Computed values

## hexagonal In2SbI [No. 187]
rev-vdW-DF2 results
heat of formation: -0.13 eV/atom

## cubic TiSrO3 [No. 221], using the SrZrO3 cell parameters
PBE results
isotropic Poisson ratio (VRH): 0.160
vL (polycrystal): 6.083 km/s
speed of sound (shear waves, polycrystal): 3.870 km/s
Debye temperature from elastic constants: 518.8 K
experiment: TiSrO3 (perovskite, Pm-3m): longitudinal speed of sound 8.03 km/s (isotropic aggregate value), transverse speed of sound 4.77 km/s (isotropic aggregate); unstrained TiSrO3 (I4/mcm): Debye temperature 495 K (single crystal, calorimetric, relaxation calorimetry); unstrained TiSrO3 (perovskite, cubic, Pm-3m): Poisson's ratio 0.226 (298 K, Hill average of single-crystal constants, ultrasonic pulse)

## cubic MnKH3 [No. 221], opposite spins on successive (001) layers
PBE results
remark: doubtful
DOS within ~0.4 eV of EF: 0.251 states/eV per atom

## tetragonal Y2MgO4 [No. 139]
HSE06@PBE results
theoretical Eg^dir: 4.973 eV

## RbCaInP2 [P-4m2], +2.4% biaxial strain in the (001) plane, other dimensions held
PBEsol results
lowest q = 0 optical phonon frequency ν_opt (minus sign if imaginary): 41.36 1/cm

## rhombohedral Bi2CuLiS6 [No. 146], (0001) biaxial strain, ε = -1.2%
MACE-MPA-0 (machine-learned potential) results
energy relative to the unstrained structure: 1.548 meV per atom
mean in-plane normal stress in the tension-positive convention: -0.972 GPa

## Zr2Se3S, 2D form, +3% equibiaxial in-plane strain
MS2 results
remark: doubtful
electron affinity: 5.12 eV

## hexagonal TiSe [No. 194], (0001) biaxial strain, ε = +1.2%
PBEsol results
lattice constant a: 3.398 angstrom
c-axis lattice parameter: 6.695 angstrom
mass density: 6.293 g/cm³
average nearest-neighbor distance ⟨dNN⟩: 2.579 angstrom
shortest Ti–neighbor distance in the first coordination shell: 2.579 angstrom
longest Ti–X distance (X = first-shell neighbor): 2.579 angstrom
experiment: unstrained TiSe (NiAs type, P63/mmc): a = 3.572, c = 6.205 Å

## monoclinic ZrHfSrBaO6 [No. 10], at p = 4 GPa
RPBE results
mean atomic volume: 14.6 Å3/atom

## rhombohedral Ge2Si3C3Sn2 [No. 160]
PBEsol results
lattice constant a: 3.251 angstrom
c-axis lattice parameter: 52.67 angstrom
mass density: 5.197 g/cm³
average nearest-neighbor distance ⟨dNN⟩: 2.125 angstrom

## PdHgP4 [Pc]
HSEsol results
theoretical energy band gap: 0.86 eV

## tetragonal Ba8Sb4OH2 [No. 139]
PBEsol results
CBM effective mass: 0.16 m_e

## HfS2, 2D form, εxx = +4%, other strain components zero, x ∥ shortest lattice vector
LDA results
electron affinity: 5.49 eV

## α-Sn [No. 227]
LAK results
DOS within ~0.2 eV of EF: 0.036 states/eV per atom

## orthorhombic Cu2PdAuCe4 [No. 47], at p = 4 GPa
PBE results
longest Pd–X distance (X = first-shell neighbor): 3.139 angstrom
relative volume change: -5.465 %

## trigonal GeSi4C4Sn [No. 156], (11-20) biaxial strain, ε = -0.8%
PBE results
mean atomic volume: 13.3 Å3/atom

## Ir3Co5 [Fmm2], -3.6% biaxial strain in the (100) plane
SevenNet-0 (machine-learned potential) results
energy relative to the unstrained structure: 28.10 meV per atom
mean in-plane normal stress in the tension-positive convention: -9.822 GPa

## tetragonal VTiC2 [No. 123]
SevenNet-l3i5 (machine-learned potential) results
mean atomic volume: 9.6 Å3/atom

## orthorhombic GaB2N2P [No. 38]
r²SCAN+rVV10 results
heat of formation: -0.31 eV/atom

## hexagonal InS [No. 194]
r²SCAN+D3(BJ) results
theoretical energy band gap: 1.19 eV
experiment: InS (orthorhombic, Pnnm): band gap 2.11 eV (single crystal, 10 K, optical absorption)

## monoclinic LiPSe2 [No. 12]
WC results
modulus of rigidity (Hill average): 19.38 GPa
polycrystalline Young's modulus (Hill): 46.93 GPa
energy per atom referenced to the Cc structure: 18.99 meV per atom
isotropic Poisson ratio (VRH): 0.211
vL (polycrystal): 3.629 km/s
speed of sound (shear waves, polycrystal): 2.197 km/s

## orthorhombic SnBaS3 [No. 74]
MACE-MPA-0 (machine-learned potential) results
mean atomic volume: 25.9 Å3/atom

## InY2AlN4 [P3m1], P3m1 order with 10% unlike pairs
LDA results
theoretical energy band gap: 1.05 eV

## tetragonal NiSi2 [No. 139]
GFN1-xTB (tight binding) results
remark: doubtful: it relaxed to a cell whose proportions differ from the given one's by over 8%
mean atomic volume: 15.3 Å3/atom
experiment: NiSi2 (Fm-3m): volume 13.17 Å³/atom (diffraction)

## Ba2Pd4PAs3 [P4mm], +2% biaxial strain in the (110) plane
PBE results
remark: doubtful
energy relative to the unstrained structure: 3.116 meV per atom

## NiPS3, 2D form
HSEsol results
remark: not the ground state
magnetic moment: 0.40 μ_B/atom

## rhombohedral ZnGeN2 [No. 166], (10-10) biaxial strain, ε = +1.5%
PBEsol results
theoretical Eg^dir: 0.705 eV
experiment: unstrained ZnGeN2 (Pna21): band gap 3.3 eV (approximate value)

## monoclinic Ni3IrGeSi3 [No. 6]
LAK results
DOS within ~0.2 eV of EF: 0.265 states/eV per atom

## cubic MnBe3 [No. 221]
PBEsol results
remark: without LO-TO splitting
highest-frequency Γ mode without LO–TO splitting: 594 1/cm

## trigonal Pb5C3Ge2 [No. 156], at p = 4.5 GPa
r2SCAN results
lattice constant a: 3.665 angstrom
c-axis lattice parameter: 18.79 angstrom
mass density: 9.248 g/cm³
average nearest-neighbor distance ⟨dNN⟩: 2.416 angstrom
shortest C–neighbor distance in the first coordination shell: 2.254 angstrom
longest C–X distance (X = first-shell neighbor): 2.266 angstrom

## L12 SiNi3
LDA results
remark: doubtful
DOS within ~0.2 eV of EF: 0.444 states/eV per atom

## orthorhombic Hf2CaBaO6 [No. 25]
PBEsol results
lattice constant a: 4.115 angstrom
b-axis length: 5.822 angstrom
c-axis lattice parameter: 5.898 angstrom
mass density: 7.407 g/cm³
average nearest-neighbor distance ⟨dNN⟩: 2.153 angstrom
shortest Ba–neighbor distance in the first coordination shell: 2.846 angstrom